Simulation summary

formula  symmetry  case  functional  remark  result  experiment
platinum(II) iodide  Pnnm, #58  temperature: 600, bands: hse06, carriers: electrons, doping: 19  r²SCAN's bands fitted to HSE06's (with spin-orbit coupling)  -  band gap of the bands used, in HSE06 with spin-orbit coupling 1.94 eV  -
antimony trifluoride  Pm-3m, #221  -  r²SCAN  -  formation energy -2.30 eV per atom  SbF3 (orthorhombic, Ama2): formation enthalpy -915.5 kJ/mol (298 K)
LiAlO2  I-42d  temperature: 300  r²SCAN  -  lattice thermal conductivity along c at 300 K by the Boltzmann equation in r2SCAN 37.68 W/(m K)  LiAlO2 (P41212): thermal conductivity 13.5 W/(m K) (300 K, experimental value quoted from Ortiz et al.)
TaW2B  Cmcm, #63  -  r²SCAN  -  density 17.09 g/cm³; energy above competing phases 15 meV/atom; cohesive energy 7.96 eV/atom; states at Fermi level 0.24 per eV per atom  -
ScB4  P4/mbm, #127  -  r²SCAN  -  resistivity at 300 K 34.2 μΩ cm  -
CdZn2MoN4  Pmn21, #31  -  r²SCAN  -  shear modulus 55 GPa; Young's modulus 147 GPa  -
In3As2P  I-4m2, #119  wavelength: 850, thickness: 1500, diameter: 30, bias: 3, gap: HSE06, bands: hse06  a photodiode's simulation (drift-diffusion, with HSE06's gap and carriers and r²SCAN+rVV10's spectrum)  -  photodiode bandwidth 36.26 GHz; quantum efficiency at 850 nm 100 %; bandwidth-efficiency product 36.20 GHz; saturation current density 4545.2 A/cm²  -
α-vanadyl sulfate  -  -  r²SCAN+U  -  energy above competing phases 19 meV/atom  -
Tl3GeTe3  R-3, #148  -  optB88-vdW  -  net magnetic moment 0.00 μB per atom  -
BiTeSe3  P21/m  -  r²SCAN+rVV10, from the optical spectrum  -  plasma energy of the free electrons 2.07 eV  -
PbCu2O2  C2/c, #15  temperature: 900, bands: hse06, carriers: electrons, doping: 19  strained cells' stresses (r²SCAN+U)  -  longitudinal modulus, as AMSET was given it 83 GPa  -
beta-arsenic telluride  -  -  HSE06+D3  -  calculated least direct gap 0.28 eV; density 6.82 g/cm³  As2Te3 (C2/m): band gap 1.0 eV (298 K), density 6 g/cm³ (300 K)
ReMnB2  Pmc21  -  r²SCAN  -  calculated band gap 0.00 eV  -
ScCo2In  Fm-3m, #225  (210)-oriented surface  r²SCAN  -  surface energy 1.81 J/m²  -
Si6BAs  R3m, #160  -  r²SCAN, Reuss's bound at 300 K  -  Reuss bulk modulus at 300 K by r2SCAN 99.1 GPa  -
Ba4Ca2LaAgHf8O24  Pm, #6  -  r²SCAN  -  bulk modulus 163 GPa  -
AgGa2Ge2As5  C2, #5  -  r²SCAN  -  volume 23.4 Å³ per atom  -
copper(I) azide  I41/amd, #141  -  MPB, on r²SCAN+rVV10 with the gap of HSE06  -  least pitch of two waveguides at 1550 nm 1325 nm  -
Sn2SbAs3  Immm, #71  (011)-oriented surface  DFT-LDA  -  work function 4.76 eV  -
β-tin tungstate  -  -  r²SCAN  -  calculated least direct gap 3.99 eV  optical gap 2.91 eV (β, powder, microcubes)
KTaO2F  P3121, #152  -  r²SCAN  -  volume 13.5 Å³ per atom  -
HfTe  P-6m2, #187  -  Boltzmann transport at a constant relaxation time (r²SCAN's bands fitted to HSE06's, with spin-orbit coupling)  -  peak power factor with electrons at 600 K for 10 fs 77.6 μW/(cm K²); peak power factor with electrons at 600 K for 10 fs along the best axis 82.7 μW/(cm K²); Seebeck coefficient without doping at 600 K -11 μV/K; conductivity mass with 10²⁰ electrons per cm³ at 600 K 0.43 mₑ; Seebeck coefficient with 10²⁰ electrons per cm³ at 600 K from the bands alone -88 μV/K; conductivity mass with 10²⁰ holes per cm³ at 600 K 0.21 mₑ  -
MoFe2B2  P4/mbm, #127  -  r²SCAN  -  formation energy -0.33 eV per atom  -
Bi2TeF4  R-3m, #166  (0001)-oriented surface  r²SCAN  perhaps lowered by a distortion  surface energy 0.33 J/m²  -